Computed values

At the r2SCAN level, K2MgCoH6 (space group P-3m1) shows a ΔHf of -0.27 eV per atom.
At the PBEsol level, Ni3In (space group P63/mmc) shows a net spin moment of 0.12 μB/atom.
At the PBEsol level, UCoGa (space group P-62m) shows a density of states N(E) averaged over approximately EF ± 0.2 eV of 1.396 states/eV per atom, a spin polarization around the Fermi energy of 51.09 %, a Voigt–Reuss–Hill shear modulus of 56.16 GPa, a Young's modulus (Voigt–Reuss–Hill average) of 150.0 GPa, an elastic stiffness c11 of 187.3 GPa and an elastic stiffness c12 of 110.2 GPa.
According to HISS, Si2H4O2SSe (space group Pc) has a calculated E_gap of 4.91 eV.
At the PET-OMAD-S (machine-learned potential) level, Mg2TiO4 (space group Imma) shows a volume of 10.7 Å³/atom.
According to HSE06, Ta2Pt2Se5Te3 (space group P3m1) (remark: doubtful: it includes the strain energy of another functional's geometry) has a ΔHf of -0.50 eV per atom.
At the r²SCAN0 level, wurtzite InAs (space group P63mc) (+6.75% shear, axes [0001] and [1-100]) (remark: doubtful) shows a calculated E_gap of 1.19 eV. In experiments on InAs (wurtzite, P63mc), the band gap is 0.44 eV (nanostructure, 300 K, polarized photocurrent spectroscopy).
According to PET-MAD-S 1.6 (machine-learned potential), Ti2WP2 (space group P4/mbm) (in the unit cell of Ti2WB2) has a bulk modulus of 425 GPa.